With r2SCAN, we obtain for the (100) Sr2FeO3Cl surface (P4/nmm) (9.7 Å film) (remark: not the ground state) a density of states within about 0.2 eV of the Fermi energy of 0.119 states/eV per atom and a spin polarization P close to the Fermi level of -58.77 %.

Calculations on the (100) Ga2AlNAs2 surface (I-4m2) (3.7 Å film) with LDA (remark: doubtful: it includes the strain energy of another functional's geometry) yield a specific surface energy of 0.73 J m⁻².

Calculations on the (110) surface of Sc2CN (P4/mmm) (11.5 Å film) with r2SCAN yield a specific surface energy of 1.38 J m⁻².

Calculations on Ag4Cu4ZnCd3 (Pmm2) with PBEsol yield an average volume per atom of 16.1 A^3/atom.

Calculations on TaNbV2O10 (P1) with PBEsol0 (remark: doubtful: it includes the strain energy of another functional's geometry) yield an enthalpy of mixing ΔH_mix from the Cm end members NbVO5 and TaVO5 of 1.934 meV per atom.

With HSE06@PBE, we obtain for the (010) In3AlAs4 surface (Cm) (4.2 Å film) an ionization potential of 5.56 eV.

With PBEsol, we obtain for the (11-20) CdZnSeTe surface (P3m1) (6.4 Å film) an ionization potential of 5.58 eV.

Calculations on K2ClI (P4/mmm) with RPBE+D3(BJ) yield a calculated band gap of 4.66 eV.

Measurements on CuAl (C2/m) find a volume of 14.03 Å³/atom (diffraction). Calculations on CuAl (R-3m) with EAM (force field) yield an average volume per atom of 13.0 A^3/atom.

Calculations on Cs2MgZnF6 (Fm-3m) with PBEsol yield a static relative permittivity of 8.3.

With PET-MAD-S 1.6+D3(BJ) (machine-learned potential), we obtain for the (10-10) 4H-SiC surface (P6_3mc) (10.7 Å film, hydrogen-capped) a surface energy γ relative to the bulk crystal and gas-phase H2 of 0.297 J m⁻².

Calculations on a neutral S vacancy defect in ZrTiS2Se2 (P-3m1) (24-atom cell, from the pure elements) with LDA (remark: doubtful: it includes the strain energy of another functional's geometry) yield a formation energy E_f of 2.57 eV.

Calculations on AlB5N6 (P-62m) with rVV10 yield a ΔHf of -1.13 eV atom⁻¹.

Measurements on WO3 (hexagonal, P6/mmm) find a band gap of 2.74 eV (nanostructure, UV-vis diffuse reflectance). Calculations on the (11-20) h-WO3 surface (P6/mmm) (4.9 Å film) with HSEsol yield a calculated band gap of 0.00 eV.

With PBE, we obtain for the (11-20) Ga2Al3As4Sb surface (R3m) (8.3 Å film) a calculated band gap of 0.99 eV.

Calculations on FeCo2Ni2Pd3 (Pm) with EAM (force field) yield a bulk modulus B0 of 165 GPa.

Calculations on a neutral Sn vacancy defect (site 2 of 2) in SnO2 (Cmmm) (under -2.4% of biaxial strain in the (110) plane, 24-atom cell) with MS2 yield a total magnetization of the cell of 4 μ_B and a largest single-site spin moment (m_max) of 0.524 μ_B.

In experiments on undoped CdTe (F-43m), the band gap is 1.45 eV (bulk). With PW91, we obtain for a neutral Te-on-Cd antisite defect in zinc blende CdTe (F-43m) (32-atom cell) a calculated largest spacing between adjacent energy levels near the Fermi level of 0.643 eV and a calculated energy separation between the highest filled and lowest empty states of 0.643 eV.

With PBEsol, we obtain for ZrSiC2 (P63mc) a unit cell dimension a of 3.284 angstrom, a unit cell dimension c of 11.23 angstrom, a ρ of 4.538 g cm⁻³, an average nearest-neighbor distance of 1.970 angstrom and a separation of the closest pair of atoms of 1.897 angstrom.

With r2SCAN, we obtain for a neutral Fe vacancy defect in tetragonal Fe2B (I4/mcm) (24-atom cell, B-rich) a formation energy E_f of 1.82 eV.

With LDA, we obtain for Mg2CdZnO4 (P3m1) a unit cell dimension a of 3.278 angstrom, a unit cell dimension c of 10.63 angstrom, a ρ of 4.873 g cm⁻³, an average nearest-neighbor distance of 1.967 angstrom and a separation of the closest pair of atoms of 1.932 angstrom.

Calculations on the (101) L10 AuAg surface (P4/mmm) (9.6 Å film) with PW91 yield a work function of 4.91 eV.

With PBE, we obtain for InH2F (P4/mmm) a unit cell dimension a of 3.791 angstrom and a unit cell dimension c of 4.340 angstrom.

When CdS (P63mc) is measured, the electronic permittivity is 5.26 and the refractive index is 2.44 (single crystal, at 633 nm, light polarisation listed as parallel, [100] acoustic wave). Calculations on wurtzite CdS (P6_3mc) with PBEsol (remark: doubtful) yield a ⟨ε∞⟩ of 6.293 and a zero-frequency electronic refractive index (directional average) of 2.509.